Relaxed structures from a DFT study of interstitial C in GaAs (F-43m); neutral

They can include metastable forms, forms that only their symmetry keeps from distorting, and reference structures, such as a clean host or a free molecule. Many lattices were held, and may come from another functional.

A supercell with the defect (108 As, 1 C and 108 Ga atoms, net moment 2 μB), relaxed in r2SCAN:
217
Lattice="0 17.0155 0 -17.0155 0 0 0 0 17.0155" pbc="T T T"
Ga -11.302 0.003 0
Ga -5.675 0.002 0.001
Ga -8.495 2.847 0.003
Ga -2.884 2.877 0.003
Ga -11.356 5.664 0
Ga -5.674 5.684 0.004
Ga -0.002 5.668 -0.002
Ga -14.179 8.508 0.003
Ga -8.498 8.478 0.008
Ga -2.833 8.506 0.003
Ga -11.267 11.277 0.016
Ga -5.692 11.323 0.007
Ga -2.892 14.15 0.03
Ga -8.495 14.17 0.009
Ga -13.905 14.008 0.172
As -15.654 1.29 1.288
As -9.908 1.428 1.427
As -4.268 1.425 1.424
As -12.781 4.23 1.406
As -1.415 4.244 1.414
As -7.086 4.264 1.425
As -15.599 7.086 1.417
As -9.939 7.079 1.423
As -4.243 7.084 1.424
As -12.756 9.92 1.423
As -7.094 9.902 1.43
As -1.416 9.929 1.423
As -9.898 12.744 1.435
As -4.298 12.737 1.443
As -15.602 12.766 1.414
As -7.088 15.598 1.426
As -12.647 15.597 1.503
As -1.517 15.568 1.481
Ga -8.495 0.005 2.845
Ga -16.996 2.766 2.765
Ga -11.352 2.833 2.832
Ga -5.674 2.843 2.842
Ga -14.185 5.658 2.83
Ga -8.514 5.671 2.839
Ga -2.822 5.665 2.839
Ga -17.013 8.507 2.836
Ga -11.35 8.499 2.845
Ga -5.663 8.497 2.843
Ga -14.18 11.342 2.838
Ga -2.842 11.339 2.84
Ga -0.008 14.193 2.838
Ga -14.203 17.002 2.796
Ga -2.883 0.004 2.875
Ga -8.496 11.325 2.854
Ga -11.267 14.163 2.902
Ga -5.692 14.173 2.857
As -12.782 1.406 4.229
As -1.415 1.414 4.243
As -15.611 4.218 4.218
As -7.086 1.426 4.263
As -9.935 4.252 4.252
As -4.248 4.256 4.255
As -12.772 7.08 4.254
As -7.092 7.086 4.257
As -1.411 7.087 4.256
As -15.595 9.923 4.257
As -9.932 9.917 4.263
As -4.25 9.917 4.262
As -7.094 12.749 4.278
As -12.756 12.757 4.26
As -1.416 12.757 4.251
As -15.596 15.595 4.25
As -9.886 15.604 4.294
As -4.279 15.589 4.279
Ga -11.357 0.001 5.663
Ga -5.674 0.005 5.682
Ga -0.002 -0.001 5.667
Ga -14.185 2.831 5.656
Ga -8.514 2.841 5.669
Ga -2.823 2.84 5.664
Ga -17.008 5.657 5.656
Ga -11.348 5.671 5.671
Ga -5.67 5.672 5.671
Ga -14.181 8.504 5.676
Ga -8.508 8.504 5.675
Ga -2.828 8.503 5.676
Ga -17.013 11.344 5.673
Ga -11.35 11.335 5.681
Ga -5.663 11.337 5.682
Ga -14.179 14.177 5.672
Ga -8.498 14.172 5.702
Ga -2.833 14.177 5.674
As -15.599 1.418 7.086
As -9.939 1.424 7.078
As -4.243 1.425 7.084
As -12.772 4.255 7.079
As -7.092 4.257 7.085
As -1.412 4.256 7.087
As -15.603 7.089 7.09
As -9.931 7.09 7.09
As -4.253 7.09 7.089
As -12.772 9.925 7.1
As -7.092 9.923 7.094
As -1.411 9.924 7.092
As -15.599 12.763 7.093
As -9.939 12.757 7.1
As -4.243 12.756 7.095
As -12.766 15.598 7.09
As -7.08 15.598 7.09
As -1.416 15.598 7.089
Ga -14.181 0.004 8.507
Ga -8.499 0.01 8.476
Ga -2.833 0.004 8.505
Ga -17.013 2.837 8.506
Ga -11.35 2.847 8.497
Ga -5.663 2.844 8.496
Ga -14.181 5.676 8.504
Ga -8.508 5.677 8.503
Ga -2.829 5.678 8.502
Ga -17.008 8.523 8.523
Ga -11.348 8.509 8.508
Ga -5.67 8.509 8.508
Ga -14.185 11.35 8.522
Ga -8.514 11.34 8.509
Ga -2.822 11.341 8.515
Ga -11.356 14.179 8.516
Ga -5.674 14.176 8.496
Ga -0.002 14.181 8.512
As -12.756 1.424 9.918
As -7.096 1.431 9.9
As -1.415 1.423 9.928
As -15.594 4.255 9.924
As -9.933 4.264 9.916
As -4.25 4.263 9.917
As -12.772 7.101 9.925
As -7.092 7.094 9.922
As -1.412 7.092 9.924
As -9.935 9.928 9.928
As -4.248 9.924 9.924
As -12.781 12.774 9.95
As -7.086 12.755 9.916
As -1.415 12.766 9.936
As -15.597 15.6 9.929
As -9.886 15.591 9.885
As -4.28 15.607 9.9
As -15.61 9.962 9.961
Ga -11.268 0.019 11.275
Ga -5.693 0.009 11.321
Ga -14.18 2.837 11.343
Ga -2.841 2.842 11.338
Ga -8.497 2.856 11.324
Ga -17.013 5.674 11.343
Ga -11.35 5.683 11.333
Ga -5.663 5.683 11.335
Ga -14.185 8.524 11.349
Ga -8.514 8.51 11.339
Ga -2.823 8.515 11.34
Ga -11.352 11.347 11.347
Ga -5.674 11.338 11.336
Ga -8.495 14.176 11.333
Ga -2.883 14.177 11.302
Ga -0.009 17.003 11.343
Ga -16.996 11.415 11.414
Ga -14.202 14.194 11.381
As -9.898 1.436 12.744
As -4.3 1.444 12.735
As -7.096 4.279 12.749
As -12.647 15.6 12.675
As -1.522 15.628 12.699
As -15.601 1.412 12.767
As -12.756 4.261 12.756
As -1.415 4.251 12.757
As -15.599 7.094 12.762
As -9.939 7.102 12.756
As -4.243 7.096 12.755
As -7.086 9.917 12.754
As -1.415 9.937 12.765
As -12.782 9.951 12.774
As -9.908 12.753 12.752
As -4.268 12.755 12.755
As -7.088 15.598 12.754
As -15.654 12.892 12.89
Ga -13.908 0.168 14.012
Ga -2.897 0.032 14.148
Ga -8.495 0.01 14.169
Ga -0.009 2.837 14.193
Ga -11.268 2.904 14.161
Ga -5.693 2.859 14.171
Ga -14.181 5.673 14.176
Ga -8.499 5.704 14.17
Ga -2.833 5.675 14.176
Ga -11.357 8.517 14.179
Ga -5.674 8.497 14.174
Ga -0.002 8.513 14.18
Ga -8.495 11.334 14.175
Ga -2.883 11.305 14.175
Ga -14.203 11.384 14.194
Ga -11.302 14.18 14.177
Ga -5.675 14.179 14.178
Ga -0.258 14.282 14.278
As -7.088 1.426 15.597
As -12.647 1.505 15.596
As -1.522 1.481 15.567
As -15.597 4.25 15.595
As -9.886 4.295 15.604
As -4.28 4.28 15.589
As -12.766 7.09 15.597
As -7.08 7.09 15.598
As -1.416 7.09 15.597
As -15.596 9.929 15.6
As -9.886 9.885 15.591
As -4.279 9.901 15.606
As -12.647 12.677 15.598
As -1.517 12.699 15.627
As -7.088 12.754 15.597
C -16.624 15.602 15.594
As -14.784 15.594 15.6
As -9.898 15.598 15.597
As -4.263 15.598 15.598
Ga -0.258 16.918 16.914
Ga -14.202 2.799 17.001
Ga -0.008 11.342 17.003

A supercell with the defect (32 As, 1 C and 32 Ga atoms, net moment 2 μB), relaxed in HSE06 with r2SCAN's correction to the forces for the k-mesh:
65
Lattice="0 11.3332 0 -11.3332 0 0 0 0 11.3332" pbc="T T T"
Ga -5.634 0.002 -0.001
Ga -2.845 2.86 0.012
Ga -5.645 5.601 0.017
Ga -2.881 8.46 0.033
Ga -8.238 8.326 0.171
As -9.984 1.299 1.296
As -4.245 1.431 1.428
As -7.116 4.223 1.413
As -1.399 4.247 1.422
As -9.921 7.081 1.415
As -4.277 7.045 1.451
As -6.98 9.917 1.498
As -1.502 9.882 1.47
Ga -11.302 2.788 2.785
Ga -5.683 2.834 2.833
Ga -8.511 5.656 2.841
Ga -2.819 5.652 2.843
Ga -0.004 8.509 2.836
Ga -8.53 11.324 2.789
Ga -2.844 0.013 2.857
Ga -5.63 8.481 2.906
As -7.117 1.416 4.22
As -1.399 1.426 4.241
As -4.258 4.25 4.247
As -9.934 4.251 4.248
As -9.914 9.917 4.245
As -7.111 7.083 4.271
As -1.402 7.077 4.251
As -4.222 9.92 4.256
Ga -5.646 0.019 5.6
Ga -2.819 2.845 5.65
Ga -2.838 8.489 5.647
Ga -8.512 2.842 5.654
Ga -11.31 5.71 5.707
Ga -5.681 5.665 5.663
Ga -8.531 8.501 5.695
Ga -0.005 11.322 5.657
As -4.278 1.455 7.041
As -6.996 9.905 7.005
As -1.489 9.948 7.032
As -9.921 1.417 7.079
As -7.111 4.274 7.079
As -1.402 4.254 7.073
As -4.244 7.071 7.068
As -9.977 7.192 7.189
Ga -8.239 0.171 8.326
Ga -2.882 0.036 8.457
Ga -0.004 2.839 8.507
Ga -5.63 2.909 8.479
Ga -2.837 5.65 8.487
Ga -8.531 5.697 8.5
Ga -5.633 8.499 8.497
Ga -0.214 8.602 8.597
As -6.98 1.502 9.913
As -1.503 1.476 9.878
As -9.914 4.248 9.914
As -4.222 4.26 9.915
As -6.995 7.007 9.902
As -1.488 7.038 9.942
C -10.918 9.919 9.915
As -4.234 9.917 9.914
As -9.091 10.023 10.021
Ga -0.256 11.231 11.228
Ga -8.529 2.791 11.323
Ga -0.005 5.661 11.319

A supercell with the defect (32 As, 1 C and 32 Ga atoms, net moment 2 μB), relaxed in PBEsol with r2SCAN's correction to the forces for the k-mesh:
65
Lattice="0 11.3667 0 -11.3667 0 0 0 0 11.3667" pbc="T T T"
Ga -5.653 -0.001 0
Ga -2.857 2.873 0.017
Ga -5.681 5.621 0.019
Ga -2.892 8.477 0.032
Ga -8.263 8.352 0.172
As -10.021 1.28 1.28
As -4.26 1.434 1.433
As -7.147 4.228 1.416
As -1.397 4.253 1.43
As -9.953 7.1 1.416
As -4.295 7.059 1.455
As -6.988 9.94 1.514
As -1.516 9.902 1.483
Ga -11.32 2.785 2.786
Ga -5.702 2.841 2.842
Ga -8.54 5.67 2.847
Ga -2.827 5.663 2.848
Ga -0.001 8.531 2.845
Ga -8.557 11.353 2.787
Ga -2.857 0.017 2.873
Ga -5.634 8.501 2.926
As -7.147 1.417 4.227
As -1.397 1.431 4.252
As -9.967 4.261 4.26
As -4.27 4.259 4.258
As -7.131 7.098 4.28
As -1.408 7.094 4.26
As -9.943 9.945 4.256
As -4.233 9.95 4.285
Ga -5.681 0.018 5.622
Ga -8.54 2.846 5.671
Ga -2.827 2.848 5.663
Ga -11.348 5.72 5.721
Ga -5.698 5.678 5.678
Ga -8.562 8.514 5.704
Ga -2.838 8.51 5.671
Ga -0.008 11.35 5.675
As -7.03 9.915 7.032
As -9.953 1.416 7.099
As -4.295 1.455 7.058
As -7.131 4.281 7.097
As -1.408 4.261 7.093
As -4.256 7.088 7.088
As -1.482 9.969 7.065
As -10.01 7.204 7.203
Ga -8.263 0.171 8.353
Ga -2.892 0.032 8.478
Ga -0.001 2.844 8.531
Ga -5.634 2.925 8.501
Ga -8.562 5.703 8.514
Ga -2.838 5.67 8.51
Ga -5.645 8.523 8.524
Ga -0.175 8.626 8.626
As -6.988 1.515 9.94
As -1.516 1.484 9.901
As -9.943 4.257 9.944
As -4.233 4.286 9.949
As -7.03 7.032 9.915
C -10.917 9.943 9.943
As -4.243 9.945 9.944
As -1.482 7.066 9.968
As -9.113 10.195 10.194
Ga -0.282 11.247 11.247
Ga -8.557 2.787 11.354
Ga -0.008 5.674 11.351
